First-principles data

With LDA, we obtain for ruthenium diselenide [Pnnm] a computed band gap of 0.64 eV. Measurements on RuSe2 (Pa-3) find a band gap of 0.9 eV.

With PBE0@PBE, we obtain for HgCsSbSe₃ [Cmc2₁] (+1% biaxial strain in the (100) plane) a computed band gap of 2.22 eV. In experiments on unstrained HgCsSbSe3 (orthorhombic), the band gap is 1.65 eV.

Calculations on sphalerite zinc selenide with PBE yield a volume of 23.7 Å³/atom. When it is measured, the volume is 22.76 Å³/atom (diffraction).

With PBEsol, we obtain for CuTiAs [P6₃/mmc] a computed band gap of 0.00 eV.

Calculations on Sn₂CaSrO₆ [P4/mmm] with PW91 yield an electron effective mass of 0.22 m_e.

With HSE06@PBE, we obtain for SnNa₂As₂ [Ibam] a computed band gap of 1.30 eV.

Calculations on Ru₃Mo [P6₃/mmc] (+3% biaxial strain in the (0001) plane) with PBEsol yield a computed band gap of 0.00 eV.

Calculations on MoWS₂Se₂ [P3m1] (-3.6% biaxial strain in the (0001) plane, other dimensions held) with optB88-vdW (remark: doubtful: the gap is so narrow that the bands may be inverted) yield an electron effective mass of 0.61 m_e.

With PBE, we obtain for GeHfCSn [P3m1] a density of states within about 0.2 eV of the Fermi level of 0.483 states/eV per atom and a mean Fermi velocity of 3.708 10⁵ m/s.

With PBE, we obtain for Ba2TiRuO6 [Pmm2] a density of states within about 0.2 eV of the Fermi level of 0.400 states/eV per atom and a largest spin moment on one atom of 0.000 μB.

With PET-OMat-S (machine-learned potential), we obtain for HfTiGe2Si2 [F222] (-1% uniaxial strain along [100]) a volume of 16.1 Å³/atom.

Calculations on SnZr₃O₈ [Immm] with r2SCAN yield a volume of 12.7 Å³/atom.

Calculations on CuAl2-type chromium diantimonide (no spin) with MS2 (remark: doubtful: it includes the strain energy of another functional's geometry) yield an energy relative to the ferromagnetic start of 300.2 meV per Cr atom.

With LDA, we obtain for ScAlSe2Te [R3m] a hole mass (harmonic mean over directions) of 0.383 m_e.

Calculations on WHfN [Cm] with PBE yield a lattice constant a of 5.337 Å, a lattice constant b of 9.217 Å, a lattice constant c of 4.986 Å, a density of 15.29 g/cm³, a mean distance to the nearest neighbour of 2.131 Å and a β of the conventional cell of 90.01 °.

Calculations on CuRu [P6̄m2] with PBE yield a volume of 13.3 Å³/atom.

Calculations on cubic perovskite strontium titanate (+2% uniaxial strain along [110], other dimensions held) with GW (G0W0@PBE) yield a computed smallest direct gap of 3.554 eV. Experiment gives unstrained SrTiO3 (cubic perovskite, Pm-3m) a smallest direct gap of 3.75 eV.

With PBE, we obtain for BaSbCl [Cc] a lowest optical phonon at the zone centre (negative if imaginary) of 24.12 cm⁻¹.

Calculations on rock-salt titanium nitride [Fm3̄m] (+1% uniaxial strain along [110], other dimensions held) with PBEsol (remark: without LO-TO splitting) yield a highest zone-center phonon of 535 cm-1.

Calculations on hcp silver with MACE-MPA-0 (machine-learned potential) (remark: without LO-TO splitting) yield a highest zone-center phonon of 146 cm-1.

With PBE, we obtain for Zr6FeTe2 [P-62m] a density of states within about 0.2 eV of the Fermi level of 0.848 states/eV per atom.

Calculations on Cd₅Se₂Te₃ [Cm] with SevenNet-0 (machine-learned potential) yield a volume of 33.7 Å³/atom.

With HSE06, we obtain for Mn₂PI [Cm] (-2% uniaxial strain along [100]) a computed band gap of 1.93 eV.

Calculations on TlErSeTe [R3m] with MACE-MPA-0 (machine-learned potential) yield a volume of 32.0 Å³/atom.